Q: What does HSE06 give for santarosaite (CuB2O4) (after r2SCAN+U structural relaxation) (remark: on the structure from r²SCAN+U)?
A: The ion-clamped dielectric constant is 3.15.

Q: What does MS2 give for rock-salt RbBr (#225)?
A: The effective isotropic shear modulus μ is 7.03 GPa, the polycrystalline Young's modulus E is 18.0 GPa, the ν_iso is 0.283, the C11 is 33.2 GPa, the C12 is 4.2 GPa and the C13 is 4.2 GPa.
Experimentally, it has a shear modulus of 6.46 GPa (rock salt, single crystal, 300 K, Hill average of measured single-crystal constants, ultrasonic pulse), a Young's modulus of 16.71 GPa (NaCl structure, polycrystal, 298 K, Voigt-Reuss-Hill average of single-crystal constants, from single-crystal elastic constants), a Poisson's ratio of 0.298 (NaCl structure, polycrystal, 298 K, Voigt-Reuss-Hill average of single-crystal constants, from single-crystal elastic constants), a C11 of 31.55 GPa (fcc, single crystal, 300 K, adiabatic, ultrasonic) and a C12 of 4.93 GPa (fcc, single crystal, 300 K, adiabatic, ultrasonic).

Task: estimate the PBE+D3 result for MoZnO4 (#2) (remark: D3 may have made this false).
Answer: theoretical direct band gap 3.58 eV
Experimentally, MoZnO4 (P-1) has an optical gap of 3.96 eV (roughly, as the cut-off of a 2 mm thickness, at an unstated temperature, by optical transmission, on a single crystal).

Q: What does PBE give for MoSi2-type CuHf2?
A: The lattice parameter a is 3.181 Å and the lattice parameter c is 11.192 Å.
In experiments on it, a = 3.17, c = 11.133 Å (MoSi2 type).

Q: What does vdW-DF3-opt2 give for SrO2 (#139)?
A: The average volume per atom is 13.8 A^3/atom.
As measured, it has a volume of 13.76 Å³/atom (diffraction).

Task: estimate the G0W0 from PBE result for BiTeCl (#186) (structure relaxed with r2SCAN+rVV10).
Answer: theoretical direct band gap 1.98 eV
As measured, it has a band gap of 0.7 eV (polar hexagonal layered, optical spectroscopy).

Task: estimate the LAK result for double hexagonal close-packed La.
Answer: average volume per atom 42.9 A^3/atom
As measured, it has a volume of 37.42 Å³/atom (diffraction).

Q: What does PBE0 give for CsCl-type InPd?
A: The characteristic Debye temperature Θ is 246 K.

Q: What does revPBE give for inverse spinel Fe2CuO4 (#74)?
A: The heat of formation is -0.94 eV atom⁻¹.
Measurements on Fe2CuO4 (phase not stated) find a formation enthalpy of -1.4291 eV/atom (single crystal, 298 K).

Q: What does DD-RSH-CAM with spin-orbit coupling give for MoCdTeO6 (#113) (structure relaxed with r2SCAN+rVV10)?
A: The theoretical direct band gap is 5.32 eV.
In experiments on MoCdTeO6 (P-421m), the band gap is 3.59 eV (tetragonal).

Task: estimate the MS2 result for CeSi (#62).
Answer: local spin moment on Ce 0.95 μ_B

Task: estimate the vdW-DF3-opt2 result for B1 YbAs.
Answer: incompressibility 63 GPa
In the lab, YbAs (Fm-3m) shows a bulk modulus of 85 GPa (295 K, synchrotron powder X-ray diffraction under pressure).

Q: What does vdW-DF2 give for full-Heusler TiRu2Ge?
A: The average volume per atom is 15.1 A^3/atom.

Q: What does HSE06 give for InCsTe2 (#15)?
A: The heat of formation is -0.89 eV atom⁻¹.

Q: What does r2SCAN0 give for perovskite KMgF3 (Pm-3m) (remark: the highest polar mode's)?
A: The zone-center TO phonon frequency is 484 cm-1.

Task: estimate the r2SCAN+rVV10 with independent particles and HSE06's gap, where absorption reaches 1 per μm result for CdCl2 (#166) (structure relaxed with r2SCAN+rVV10) (remark: by direct transitions alone, 0.25 eV above the indirect gap).
Answer: theoretical optical bandgap 5.17 eV
In experiments on it, the band gap is 6.4 eV (single crystal, near-normal-incidence reflectance).

Q: What does rVV10 give for LaRu4P12 (Im-3)?
A: The heat of formation is -0.63 eV atom⁻¹.

Task: estimate the vdW-DF3-opt2 result for delta-PbCsI3.
Answer: lattice parameter a 10.389 Å, cell length b 4.787 Å and lattice parameter c 17.676 Å
In experiments on it, a = 10.434, b = 4.79, c = 17.761 Å (293 K, diffraction, on the paper's own axes).

Q: What does BLYP give for L10 HgPt?
A: The lattice parameter a is 3.105 Å and the lattice parameter c is 4.042 Å.
Measurements on it find a = 2.971, c = 3.825 Å (diffraction).

Q: What does r²SCAN give for SnCdNa2S4 (#5)?
A: The average volume per atom is 26.7 A^3/atom.

Q: What does vdW-DF2 give for alpha-BeSO4?
A: The average volume per atom is 12.1 A^3/atom.
When it is measured, the volume is 11.59 Å³/atom (diffraction).

Task: estimate the PBE0 result for CdI2-type MgI2 (P-3m1).
Answer: lattice parameter a 4.177 Å and lattice parameter c 7.710 Å
Measurements on it find a = 4.14, c = 6.9 Å (CdI2 type).

Task: estimate the PET-OMat, harmonic, on a structure that the potential relaxed and DFT didn't result for B1 NaBr.
Answer: zone-center TO phonon frequency 121 cm-1
In the lab, it shows a zone-centre TO phonon of 134 cm⁻¹ (infrared reflectivity oscillator fit).

Q: What does PBE give for hexagonal close-packed Ru?
A: The lattice parameter a is 2.722 Å and the lattice parameter c is 4.291 Å.
When it is measured, a = 2.704, c = 4.278 Å (powder, X-ray diffraction).

Q: What does r2SCAN, at 300 K with vibrations give for ReB4 (#194)?
A: The average volume per atom is 8.1 A^3/atom.

Q: What does r²SCAN give for scheelite-type KIO4?
A: The heat of formation is -0.76 eV atom⁻¹.
Experimentally, it has a formation enthalpy of -467.23 kJ/mol, or -0.80709 eV/atom (298 K).

Task: estimate the r2SCAN+D3 result for fcc Cu.
Answer: incompressibility 176 GPa
When it is measured, the bulk modulus is 140 GPa (fcc).

Q: What does PBE0 give for spinel Cr2CdS4?
A: The average volume per atom is 19.4 A^3/atom.
In experiments on it, the volume is 19.05 Å³/atom (diffraction).

Q: What does revPBE+D3 give for chalcopyrite InCuTe2?
A: The heat of formation is -0.11 eV atom⁻¹.
As measured, InCuTe2 (I-42d) has a formation enthalpy of -107.1 kJ/mol.

Task: estimate the r²SCAN result for Zn2CaN2 (#164).
Answer: average volume per atom 12.2 A^3/atom

Task: estimate the r2SCAN+rVV10 result for Mo2N (#141).
Answer: magnetization M 0.00 μ_B/atom

Q: What does r²SCAN give for Ba3MgTa2O9 (P-3m1) (on the r2SCAN+rVV10 structure) (remark: of the electrons alone, at long wavelengths)?
A: The refr. index is 2.07 and the double refraction is 0.0233.